When Cr23C6 (Fm-3m) is measured, the formation enthalpy is -328.44 kJ/mol (298 K). MACE-MPA-0 (a learned potential that was trained on PBE), at its own relaxed structure and not DFT's predicts that cubic Cr23C6 [Fm-3m, No. 225] has a formation enthalpy of -0.08 eV atom⁻¹. As measured, CdIn2O4 (Fd-3m) has a = 9.167 Å (spinel). rVV10 gives spinel CdIn2O4 a cell length a of 9.342 Å. r²SCAN0 predicts that monoclinic Rb4Ge(P2S6)2 [C2/c, No. 15] has a cell length a of 12.498 Å, a unit-cell edge length b of 8.193 Å, a c-axis length of 23.751 Å and a lattice angle β of 101.08 deg. In experiments on SiI4 (Pa-3), the volume is 42.98 Å³/atom (diffraction). r2SCAN gives cubic SiI4 [Pa-3, No. 205] a V/N of 46.4 A^3/atom.